1. PtSi2Ti2 (No. 71): PBEsol bulk modulus B 179 GPa
2. AgSbSr (No. 187): SCAN density of states N(E) averaged over approximately EF ± 0.2 eV 0.188 states/eV per atom, average electron speed at the Fermi level 3.851 10⁵ m/s
3. AsI6InNa2 (No. 146): DD-PBE0 theoretical bandgap 1.8 eV
4. Ti4Co3Cu (Pmmm): LDA theoretical bandgap 0.0 eV
5. Ti4NiCu (P4/mmm): HSE06 theoretical bandgap 0.0 eV
6. CGeSi10 (No. 156), under biaxial strain of +0.75% in the (11-20) plane: r2SCAN average volume per atom 19 Å^3/atom
7. BSe (P-3m1): Hartree-Fock theoretical bandgap 9.1 eV
8. GeSi3TaW (No. 99): HSE06 E_form -0.3 eV/atom
9. wolframite-type MgMoO4: r²SCAN+D3(BJ) lowest q = 0 optical phonon frequency ν_opt (minus sign if imaginary) 114.5 cm^-1, mean electronic dielectric constant ε∞ 4.510, isotropically averaged refractive index n(λ → ∞) 2.124; vs measured: MgMoO4 (C2/m): refractive index 1.84 (powder, at 589 nm, greatest principal value, grain immersion in white light)
10. tungstenite (S2W) (No. 194), shear strain of +3.6% between the [0001] and [11-20] directions: rev-vdW-DF2 ΔE vs. the undeformed cell 1.202 meV/atom, shearing stress 0.565 GPa
11. Cd2MnS3 (P63mc): LDA (remark: not the ground state) largest local magnetic moment (spin contribution) 4.252 Bohr magnetons
12. Pt2ScZn (No. 139): PET-MAD-S 1.6 (machine-learned potential) lowest q = 0 optical phonon frequency ν_opt (minus sign if imaginary) 94.18 cm^-1
13. AgTa3 (No. 223): PET-OMAD-S (machine-learned potential) average volume per atom 17 Å^3/atom
14. Pb3Pt4SiTi4 (No. 25): PET-OMat-S (machine-learned potential) lowest q = 0 optical phonon frequency ν_opt (minus sign if imaginary) 59.43 cm^-1, isotropic average of the lattice thermal conductivity tensor at 300 K 8.791 W/(m·K), lattice thermal conductivity (κxx + κyy + κzz)/3 at 300 K with one isotope per element 8.841 W/(m·K)
15. Ca2Ni3P4 (No. 115): LAK density of states N(E) averaged over approximately EF ± 0.2 eV 0.449 states/eV per atom
16. HfNScSn (No. 186): PBEsol bulk modulus B 139 GPa
17. InMgO6SiY (No. 146): LDA polycrystalline longitudinal sound velocity 7.255 km s⁻¹, aggregate shear-wave velocity VS 4.071 km s⁻¹, θD from the mean sound velocity 627.9 K
18. ordered AlP0.25As0.5Sb0.25 (No. 121): GFN1-xTB (tight binding) bulk modulus B 70 GPa
19. AuCuZr (No. 187): r2SCAN density of states N(E) averaged over approximately EF ± 0.2 eV 0.590 states/eV per atom, average electron speed at the Fermi level 4.688 10⁵ m/s, ħω_p (directional average) 4.865 eV, intraband plasma energy for polarisation parallel to the basal plane 4.518 eV, free-carrier plasma energy in the c direction 5.494 eV, ρ × λ (directional average) 11.49 10⁻¹⁶ Ω m²
20. cubic AlAs: r2SCAN isotropic average of the lattice thermal conductivity tensor at 300 K 101.6 W/(m·K), lattice thermal conductivity (κxx + κyy + κzz)/3 at 300 K with one isotope per element 101.6 W/(m·K); vs measured: thermal conductivity 0.8 W/(cm K) (zincblende)
21. Ga2GeIn (No. 47): r2SCAN theoretical bandgap 0.0 eV
22. CsCl-type AlRh, under biaxial strain of -3% in the (110) plane: rev-vdW-DF2 density of states N(E) averaged over approximately EF ± 0.2 eV 0.322 states/eV per atom, average electron speed at the Fermi level 5.000 10⁵ m/s, ΔE vs. the undeformed cell 31.35 meV/atom, mean in-plane stress σ∥ (positive = tensile) -13.30 GPa
23. SrRh2As2 (I4/mmm), +2.4% uniaxial strain along [001]: CHGNet 0.3.0 (machine-learned potential) lowest q = 0 optical phonon frequency ν_opt (minus sign if imaginary) 58.48 cm^-1
24. PtRuSi2Zr2 (No. 31): PET-OMAD-S (machine-learned potential) GH 89.70 GPa, Young's modulus (Voigt–Reuss–Hill average) 230.7 GPa, Poisson's ratio (Voigt–Reuss–Hill average) 0.286, polycrystalline longitudinal sound velocity 5.669 km s⁻¹, aggregate shear-wave velocity VS 3.103 km s⁻¹, θD from the mean sound velocity 409.8 K